First-principles data

| Formula | Symmetry | System | Theory | Remark | Result | lab value |
|---|---|---|---|---|---|---|
| Cs2InBiBrCl5 | I4mm | -2.25% uniaxial strain along [001], other dimensions held | PBE | - | average nearest-neighbour interatomic distance 2.982 Å; smallest first-neighbour distance of bismuth 2.723 Å; longest Bi bond length in the first coordination shell 2.864 Å | - |
| trigonal S6 Sn2 Ta1 | P-3m1 | - | PBE+D3(BJ) | - | density of states N(E) averaged over approximately EF ± 0.2 eV 0.230 states/eV per atom | - |
| CsLaNF | R3m | +3% uniaxial strain along [11-20], other dimensions held | PBE+D3(BJ) | - | energy difference ΔE with respect to the unstrained lattice 6.324 meV atom⁻¹; uniaxial stress (tension positive) 2.880 GPa | - |
| Co3Ni3Cd2N2 | P-4m2 | - | PET-OMat-S (machine-learned potential) | - | atomic volume 11.5 Å³/atom | - |
| hexagonal Ag1 In1 Sn2 | P-6m2 | -3% strain applied along the [11-20] axis | PET-OMat-S (machine-learned potential) | - | energy difference ΔE with respect to the unstrained lattice -0.833 meV atom⁻¹; uniaxial stress (tension positive) 0.311 GPa | - |
| monoclinic Cd6 S2 Se1 Te3 | Cm | biaxial ε∥ = -1%, (001) plane | LDA | - | directionally averaged hole effective mass (harmonic mean) 0.151 m0; energy difference ΔE with respect to the unstrained lattice 1.333 meV atom⁻¹; average in-plane normal stress (+ tensile, − compressive) -0.663 GPa | - |
| rhombohedral Cl3 Cs1 Pb1 | R3m | biaxial ε∥ = +1%, (0001) plane | SevenNet-l3i5 (machine-learned potential) | doubtful | lowest q = 0 optical phonon frequency ν_opt (minus sign if imaginary) 10.02 cm-1 | - |
| rhombohedral ordered PbGe0.5Si0.5 | R3m | cell parameters taken from Sn2GeSi | PBE | - | density of states N(E) averaged over approximately EF ± 0.2 eV 0.645 states/eV per atom; average vF 6.244 10⁵ m/s | - |
| rhombohedral ordered Sc0.5In0.5N | R-3m | - | B3LYP | - | calculated VBM–CBM gap 3.50 eV | - |
| tetragonal Ca1 O6 Pb1 Sn2 | P4/mmm | - | PBEsol | - | calculated VBM–CBM gap 1.55 eV | - |
| trigonal Mo1 P4 Ta2 W1 | P3m1 | - | PET-OMat-S (machine-learned potential) | - | heat of formation -0.72 eV per atom | - |
| monoclinic Ge1 Hf1 O8 Si2 | Pm | biaxial ε∥ = +1.5%, (010) plane | PBE0@PBE | - | calculated VBM–CBM gap 4.48 eV | - |
| IrCuNiAl3 | P4mm | - | PBEsol | doubtful | c-axis Drude plasma frequency 3.188 eV | - |
| Al2PBi | P3m1 | +1.6% biaxial strain in the (11-20) plane | PBEsol | - | strain perpendicular to the (11-20) plane -1.187 % | - |
| Hf3S5Te | - | sheet, +1.5% biaxial strain in its plane | PET-OMat-S+D3(BJ) (machine-learned potential) | without LO-TO splitting | highest optical phonon frequency at Γ 307 cm-1 | - |
| Br1 S3 | - | 2D sheet | PBE | doubtful: the gap is so narrow that the bands may be inverted | directionally averaged hole effective mass (harmonic mean) 6.096 m0 | - |
| rhombohedral Cs1 F6 Nb1 | R-3 | -0.5% strain applied along the [0001] axis | optB88-vdW | - | atomic volume 17.5 Å³/atom | unstrained Cs1 F6 Nb1 (R-3): volume = 18.22 Å³/atom (diffraction) |
| monoclinic ordered Ge0.75Si0.25 | C2/m | biaxial ε∥ = -3%, (001) plane | Tersoff (force field) | without LO-TO splitting | highest optical phonon frequency at Γ 533 cm-1 | - |
| trigonal Hf3 Re1 S4 Se4 | P3m1 | at p = 4 GPa | PBE+D3(BJ) | - | density of states N(E) averaged over approximately EF ± 0.4 eV 0.341 states/eV per atom; max. atomic spin moment ms 0.000 μB | - |
| trigonal Cd1 Cu2 O4 Sn1 | P-3m1 | - | MACE-MPA-0 (machine-learned potential) | - | atomic volume 15.0 Å³/atom | - |
| monoclinic Fe3 Mn1 | P2/m | [001]–[010] shear strain: +3.38% | PBEsol | - | net magnetic moment μ 1.75 μB/atom | - |
| γ-Si3N4 | Fd-3m | at p = 20 GPa | HSE06 | - | calculated minimum direct band gap 4.966 eV | Si3N4 (Fd-3m) at ambient pressure: band gap = 4.85 eV (powder, soft X-ray emission and absorption) |
| monoclinic C3 Ge1 Si3 Sn1 | Pm | under uniaxial strain of +1.5% in the [001] direction, other dimensions fixed | TPSS | - | density of states N(E) averaged over approximately EF ± 0.4 eV 0.091 states/eV per atom | - |
| rhombohedral AgBiSe2 | R-3m | under uniaxial strain of +3.6% in the [11-20] direction, other dimensions fixed | PBEsol | - | energy difference ΔE with respect to the unstrained lattice 9.364 meV atom⁻¹; uniaxial stress (tension positive) 3.380 GPa | - |
| hexagonal Ba1 In1 Pt1 | P-6m2 | - | PBEsol | - | atomic volume 28.8 Å³/atom | - |
| rhombohedral ordered InP0.6As0.4 | R3m | - | PBE | doubtful: the gap is so narrow that the bands may be crossed or inverted | calculated VBM–CBM gap 0.09 eV | InP0.6As0.4 (alloy, F-43m): band gap = 0.93 eV (film, 4 K, photoluminescence) |
| monoclinic Pt1 Se2 Ta1 Te2 | P2/m | - | optB88-vdW | - | heat of formation -0.36 eV per atom | - |
| orthorhombic Co3 Fe1 Mn2 Ni6 | Pmm2 | biaxial ε∥ = +0.8%, (001) plane | MEAM (force field) | - | atomic volume 11.3 Å³/atom | - |
| NiAs-type MoN | - | under uniaxial strain of +2% in the [1-100] direction, other dimensions fixed | PBEsol | - | density of states N(E) averaged over approximately EF ± 0.2 eV 0.468 states/eV per atom; average vF 6.890 10⁵ m/s | - |
| wurtzite ZnSe | P63mc | - | PBE+D3(BJ) | - | εs 9.9 | ZnSe (F-43m): static permittivity = 9.1 (unclamped) |
| B8 BaO | - | biaxial ε∥ = +1%, (0001) plane | MACE-MPA-0 (machine-learned potential) | - | energy difference ΔE with respect to the unstrained lattice 2.039 meV atom⁻¹; average in-plane normal stress (+ tensile, − compressive) 1.500 GPa | - |
| tetragonal O3 Sr1 Ti1 | P4mm | under biaxial strain of +1.6% in the (001) plane, other dimensions fixed | GW (G0W0 from LDA) | - | calculated VBM–CBM gap 3.37 eV | unstrained O3 Sr1 Ti1 (cubic perovskite, Pm-3m): band gap = 3.2 eV |